Simulation summary

| compound | symmetry | case | theory | remark | theoretical E_g [eV] | observed |
|---|---|---|---|---|---|---|
| PbSc2ZrO6 | P21/c | - | HSE06 | - | 2.5 | - |
| Al2NAs | Pmn21 | - | r2SCAN+D3(BJ) | - | 0.0 | - |
| MgCd5O6 | Cm | - | PBE | - | 0.2 | - |
| antifluorite dipotassium telluride | - | at 1 GPa | HSE06 | - | 3.0 | - |
| HfSi3C4 | P3m1 | - | PBEsol | - | 0.9 | - |
| InSbTe3 | - | ultrathin sheet, same cell size and shape as BiSbTe3 | r2SCAN | - | 0.6 | - |
| Ga3AlO6 | Cm | +1.5% uniaxial strain along [001] | HSE06@PBE | - | 4.1 | Al0.5Ga1.5O3 (alloy, monoclinic beta, C2/m): band gap 5.15 eV (film, XPS energy loss onset) |
| ordered ReS0.5Se1.5 | - | ultrathin sheet, same cell size and shape as W2SSe3 | PW91 | - | 0.0 | - |
| TiGeSi | P2 | at 12 GPa | r2SCAN+rVV10 | - | 0.0 | - |
| Ge3C | P3m1 | -1.6% axial strain in the [11-20] direction | PBEsol | - | 0.0 | - |
| zinc-blende ZnS | - | - | PBEsol | - | 2.1 | band gap 3.54 eV (sphalerite, 298 K) |
| GaAlPSb | Pmm2 | - | HSE06 | doubtful: the step to a band edge, which was taken from another method's bands, may not hold here | 0.9 | - |
| ScAl5N6 | R3 | under biaxial strain of +3% in the (11-20) plane | GLLB-SC | - | 6.1 | - |
| Cs2Ag2Br3Cl3 | Fmm2 | - | r2SCAN+D3(BJ) | - | 0.0 | - |
| ScGaN2 | R-3m | +1% biaxial strain in the (0001) plane | LDA | - | 1.4 | - |
| BiSb3Se3Te3 | - | sheet, +2.4% biaxial strain in its plane | WC | - | 0.4 | - |
| InGa6AlN8 | P-42m | under biaxial strain of +1.2% in the (001) plane | HSE06@PBE | - | 2.5 | - |
| Co2NiAl | I4/mmm | sheared by +2.25% between the [100] and [001] axes | PBEsol | - | 0.0 | - |
| In2Ga2AlAs5 | Cm | +1% uniaxial strain along [001] | PBE+D3(BJ) | - | 0.2 | - |
| Si2GeSn | P3m1 | +2.4% biaxial strain in the (11-20) plane, other dimensions held | PBE+rVV10L | - | 0.0 | - |
| ordered Mg0.5Zn0.5O | R3m | under biaxial strain of +2.4% in the (0001) plane | revPBE+D3 | - | 1.8 | Mg0.5Zn0.5O (alloy): band gap 4.5 eV (film) |
| γ-magnesium dihydride | Pbcn | under biaxial strain of +1% in the (001) plane | vdW-DF-cx | - | 3.8 | - |
| ordered Mg0.75Zn0.25O | P4/mmm | under uniaxial strain of -3.6% in the [001] direction, other dimensions fixed | GW (G₀W₀@PBE) | - | 4.8 | - |
| Sn8SSe4Te3 | Pm | same cell size and shape as Ge8SSe4Te3 | HSE06 | - | 0.0 | - |
| molybdenum(IV) telluride (MoTe2) | - | ultrathin sheet | r2SCAN | - | 1.1 | - |
| Hf3Si3N8 | C2 | - | HSE06@PBE | - | 3.0 | - |
| CrW2NbC4 | Pmm2 | - | PBEsol | - | 0.0 | - |
| HfSnO4 | P4/mmm | - | HSE03 | - | 2.0 | - |
| Mg2Cd3O5 | I-4m2 | at 12 GPa | optB86b-vdW | - | 0.7 | - |
| Ru3Ir2Co | P-3m1 | under uniaxial strain of +1.5% in the [0001] direction, other dimensions fixed | PBEsol | - | 0.0 | - |
| gamma-germanium(II) telluride | Pnma | - | r2SCAN+rVV10 | - | 0.3 | GeTe (amorphous): optical gap 0.7 eV (amorphous) |
| BiSbSeTe2 | - | sheet | PBE0@PBE | - | 1.7 | - |